Formula  Symmetry  Case  Theory  Remark  Result  experimental value
monoclinic Mn7Ni3  C2/m, No. 12  -  PBEsol  not the ground state; doubtful  net magnetization 0.37 μ_B/atom  -
tetragonal SnSeS  P4/mbm, No. 127  -  LDA  doubtful: it includes the strain energy of another functional's geometry  E_form -0.26 eV/atom  -
monoclinic RhAg3Cu4  P2/m, No. 10  -  r²SCAN  -  E_form 0.17 eV/atom  -
hexagonal Sc4GaC2Bi  P-6m2, No. 187  -  PET-OMat-S (machine-learned potential)  -  V/N 18.3 Å³ per atom  -
AlVO4  I41/amd  -  r²SCAN  -  E_form -2.74 eV/atom  -
Li3YAs2  P-3m1  on the lattice of Li3AcAs2  MGGAC  -  average electron effective mass 0.45 m0  -
monoclinic C12H4Cl4S4  P21/c, No. 14  pressure: 3 GPa  r2SCAN+D3(BJ)  -  a-axis lattice constant 3.774 angstrom; b 13.51 angstrom; length of lattice vector c 11.99 angstrom; volumetric mass density 2.276 g/cm3; nearest-neighbor distance averaged over all atoms 1.404 angstrom; shortest center-to-vertex distance in the C coordination polyhedron 1.078 angstrom  C12H4Cl4S4 (P21/c): a = 4.289, b = 13.968, c = 11.991 Å (single crystal, 123.1 K, single-crystal X-ray diffraction, on the paper's own axes)
cubic TaCo7  Fm-3m, No. 225  -  PET-OMat-S (machine-learned potential)  -  E_form -0.01 eV/atom  -
CaY2O4  Fd-3m  on the lattice of CaLa2O4  r²SCAN  -  isotropic Poisson ratio (VRH) 0.189; vL (polycrystal) 5.668 km s⁻¹; vt (polycrystal) 3.511 km s⁻¹; θD from elastic constants 434.7 K  -
orthorhombic ZnGeAs2  Aem2, No. 39  -  HSE06  doubtful: it includes the strain energy of another functional's geometry  configurational energy (I-42d ordering taken as zero) 30.14 meV atom⁻¹  -
MgCdHg2Se4  P3m1  -2% biaxial strain in the (0001) plane  PET-OMAD-S (machine-learned potential)  -  V/N 27.4 Å³ per atom  -
orthorhombic Cd2FeHgTe4  Pmm2, No. 25  [010] axis strained uniaxially by +1.5%  r²SCAN  -  max. atomic spin moment ms 3.433 Bohr magnetons; E_strained − E_unstrained 0.993 meV atom⁻¹; applied uniaxial stress (σ > 0 for tension) 0.633 GPa  -